Calculated properties

| Crystal | Space group | System | experimental value | Method | Remark | Result |
|---|---|---|---|---|---|---|
| MnCd7SeTe7 | Pmm2 | - | - | HSE06 | - | V/N 34.1 Å^3/atom |
| TaPd7 | No. 139 | - | - | r2SCAN | - | formation energy per atom -0.33 eV atom⁻¹ |
| TaCoCu2Al4 | P4/mmm | - | - | LDA | - | V/N 13.2 Å^3/atom |
| CrFe5Al2 | No. 139 | - | - | PET-OMat-S (machine-learned potential) | - | softest optical mode frequency at q = 0 (negative if unstable) 185.1 cm⁻¹ |
| Cd5Hg3S8 | P3m1 | - | - | PBEsol | doubtful: the gap is so narrow that the bands may be inverted | harmonic mean of the directional hole effective masses 0.158 m0 |
| Ru7Al | No. 139 | - | - | HSE06 | - | V/N 13.4 Å^3/atom |
| Ni3AgCuGa3 | No. 25 | P = 8 GPa | - | PBEsol | - | V/N 12.3 Å^3/atom |
| CoAu2AgIn2 | No. 160 | - | - | r2SCAN+rVV10 | - | magnetization M 0.36 Bohr magnetons per atom |
| platinum monogermanide | No. 187 | - | - | PBEsol | doubtful: the cell is unstable against strain in DFT | C11 71.71 GPa; C12 54.33 GPa; C13 108.3 GPa; C33 316.9 GPa; C44 -53.02 GPa |
| SrCrF6 | R-3m | - | a = 7.109, c = 6.863 Å (diffraction) | PBEsol | - | D_calc 4.251 g cm⁻³; average nearest-neighbor distance ⟨d_NN⟩ 1.926 Å; a 7.100 Å; cell length c 6.806 Å; average Cr-site bond length (6 nearest neighbors) 1.824 Å |
| Co3CuAl4 | No. 123 | - | - | LDA (VWN) | - | calculated bandgap energy 0.00 eV |
| Ba2CdN2 | No. 139 | - | - | optB88-vdW | - | calculated bandgap energy 0.41 eV |
| Pt2FeNi2Si2 | No. 12 | ↑↑↓ spin order | - | LDA (VWN) | - | magnetization M 0.09 Bohr magnetons per atom |
| Pb4SnS5 | No. 166 | applied [11-20]–[1-100] shear of +2.25% | - | GW (G0W0@r2SCAN) | - | calculated minimum vertical band gap 0.419 eV |
| In4AsSb3 | No. 121 | - | - | LDA | doubtful: it includes the strain energy of another functional's geometry | formation energy per atom -0.10 eV atom⁻¹ |
| RuSn2 | P4/mmm | - | RuSn2 (I4/mcm): volume 19.37 Å³/atom (diffraction) | MACE-MPA-0 (machine-learned potential) | - | V/N 21.0 Å^3/atom |
| La5ScAs6 | No. 12 | - | - | r2SCAN | - | formation energy per atom -1.77 eV atom⁻¹ |
| ZnAt2 | No. 122 | - | - | LDA | doubtful: it relaxed to a cell whose proportions differ from the given one's by over 8% | bulk elastic modulus 15 GPa |
| Au3Cu3P2S8 | No. 1 | - | - | B1WC | - | calculated minimum vertical band gap 2.691 eV |
| TiAlO3 | Pnma | +4.5% biaxial strain in the (001) plane, other dimensions held | - | r2SCAN | - | average nearest-neighbor distance ⟨d_NN⟩ 1.914 Å; shortest center-to-vertex distance in the Ti coordination polyhedron 1.942 Å; longest center-to-vertex distance in the Ti coordination polyhedron 2.380 Å |
| Sn3PbO | Cmcm | - | - | AM05 | doubtful: it includes the strain energy of another functional's geometry | formation energy per atom -0.28 eV atom⁻¹ |
| CuTlS2 | No. 115 | - | CuTlS2 (I-42d): formation enthalpy -98.61 kJ/mol (298 K, EMF with liquid electrolyte) | MACE-MPA-0 (machine-learned potential) | - | formation energy per atom -0.22 eV atom⁻¹ |
| Cs4Ag2PBi | No. 38 | - | - | r2SCAN+rVV10 | - | V/N 38.6 Å^3/atom |
| SrMnSn | No. 129 | P = 1.5 GPa | - | PBEsol+DMFT | - | maximum long-time d-shell magnetic moment in the paramagnetic phase 4.677 Bohr magnetons; largest instantaneous d-shell magnetic moment 4.716 Bohr magnetons |
| barium zincate | No. 152 | - | - | r2SCANh | - | calculated minimum vertical band gap 3.713 eV |
| orthorhombic bismuth nickelate | No. 62 | - | - | PET-OMat-S (machine-learned potential) | - | softest optical mode frequency at q = 0 (negative if unstable) -183.8 cm⁻¹ |
| V6CoPd | No. 200 | - | - | r2SCAN | - | V/N 13.0 Å^3/atom |
| Pd3CoPtNi7 | No. 25 | - | - | vdW-DF-cx | - | density of states within about 0.4 eV of the Fermi energy 1.457 states/eV per atom; spin polarisation in the vicinity of the Fermi level -64.82 %; highest spin moment of any atom 1.846 Bohr magnetons |
| SrRu2O6 | No. 162 | - | - | r2SCAN | - | bulk elastic modulus 104 GPa |
| Zr4Rh4SbAs3 | No. 215 | - | - | GLLB-SC | - | electron effective mass m* 0.32 m0 |
| Co8NiAg | No. 156 | biaxially strained by +2% in the (11-20) plane | - | SevenNet-0 (machine-learned potential) | - | E(ε) − E(0) 7.458 meV per atom; average in-plane normal stress (+ tensile, − compressive) 5.019 GPa |
| FePdNi | No. 107 | - | - | mBEEF | - | magnetization M 1.36 Bohr magnetons per atom |